Simulation summary

compound	symmetry	case	functional	result	measured
Ni₂SrAs₂	I4/mmm	under biaxial strain of +3% in the (001) plane, other dimensions fixed	PBE	frequency of the lowest Γ-point optical mode (negative values denote imaginary frequencies) -48.65 1/cm	-
2H-aluminum phosphide	-	+2% [112̄0] uniaxial strain	PBEsol	frequency of the lowest Γ-point optical mode (negative values denote imaginary frequencies) 98.67 1/cm; average ε∞ 8.411	unstrained AlP (F-43m): electronic permittivity = 7.54
Al₂InN₃	I4̄m2	-	PBEsol+D3(BJ)	frequency of the lowest Γ-point optical mode (negative values denote imaginary frequencies) 151.5 1/cm	-
GaInMgO₄	R3m	keeping the CdInGaO₄ lattice	SevenNet-l3i5+D3(BJ) (machine-learned potential)	frequency of the lowest Γ-point optical mode (negative values denote imaginary frequencies) 90.42 1/cm	-